First-principles data

Compound, Symmetry, Case, lab value, Method, Remark, Result
body-centered tetragonal ZnO, -, -, ZnO (P63mc): volume = 11.80 Å³/atom (diffraction), rSCAN, -, atomic volume 12 Å3/atom
Ni2Al, Fd-3m, -, -, HSE06, -, calculated E_gap 0.0 eV
Cu2 Mo1 Rh1, P4/mmm, -, -, LDA, -, formation energy from the elements 0.3 eV per atom
Ga2 La1 Lu1 Zr1, I-4m2, -, -, r2SCAN, -, atomic volume 25 Å3/atom
rutile-type IrO2, -, +1.5% [001] uniaxial strain, -, MS-B86bl, -, mean density of states in a window of roughly ±0.2 eV centred on EF 0.489 states/eV per atom; strain energy 3.802 meV atom⁻¹; uniaxial tensile stress (negative in compression) 7.643 GPa
As1 In6 N1 P4, P3m1, -, -, LAK, -, formation energy from the elements -0.3 eV per atom
NiAs-type MgSe, -, +1% biaxial strain parallel to (0001), -, LAK, -, strain energy 1.957 meV atom⁻¹; mean in-plane normal stress in the tension-positive convention 1.523 GPa
Au1 Zn1 Zr2, Cmmm, -, -, LDA, -, mean density of states in a window of roughly ±0.2 eV centred on EF 0.900 states/eV per atom; average Fermi velocity 4.557 10⁵ m/s
Co1 Ni1 Te4, P2_1/c, -, -, r2SCAN, -, formation energy from the elements -0.1 eV per atom
Li2 O3 Sn1, Cmmm, +1.2% [100] uniaxial strain, -, rigid-ion Morse (force field), -, strain energy 1.267 meV atom⁻¹; uniaxial tensile stress (negative in compression) 3.165 GPa
C1 Mn1 N2, R-3m, -, -, HSE06, -, atomic volume 12 Å3/atom
O2 Pb1 Sr1, Pmc2_1, -, -, LDA, -, formation energy from the elements -2.2 eV per atom
As2 Cd2 Ge2 P2 Pb1 Sn1, P1, "+1.6% equibiaxial strain in (100), other strain components zero", -, r2SCAN, -, lowest zone-centre optic mode frequency (negative when imaginary) 37.97 cm^-1
K1 O2 Sc1, P6_3/mmc, -, -, r2SCAN, doubtful: two programs disagree under PBEsol, ne − no -0.163
Cu1 Ir1, P4/nmm, -, -, optB86b-vdW, without LO-TO splitting, highest phonon wavenumber at q = 0 (without LO–TO splitting) 239 cm^-1
ordered Al0.25Ga0.75P0.75Sb0.25, P3m1, -, -, HSE06, -, calculated direct band gap 0.490 eV; hole conductivity effective mass (directional harmonic mean) 0.210 m_e